Calculated properties

Crystal, Symmetry, System, Method, Remark, Result, measured
α-titanium(III) chloride, -, "freestanding sheet, 2L", PBE+D3(BJ), -, workfunction 5.21 eV, -
(010) titanium orthosilicate surface, Cmmm, 12.7 Å thick, GGA-PBEsol, doubtful: it includes the strain energy of another functional's geometry, surface formation energy 1.19 J/m2, -
Ni2Sc2Sn, P4/mbm, -, GGA-PBE, -, unit-cell parameter a 7.115 Å; c-axis length 3.403 Å; ρ_calc 6.285 g/cc; average nearest-neighbour interatomic distance 2.630 Å; shortest interatomic distance 2.480 Å, "a = 7.093, c = 3.38 Å (diffraction)"
Cd3HgTe5Zn, Cm, -, GGA-PBEsol, -, calculated band gap 0.39 eV, -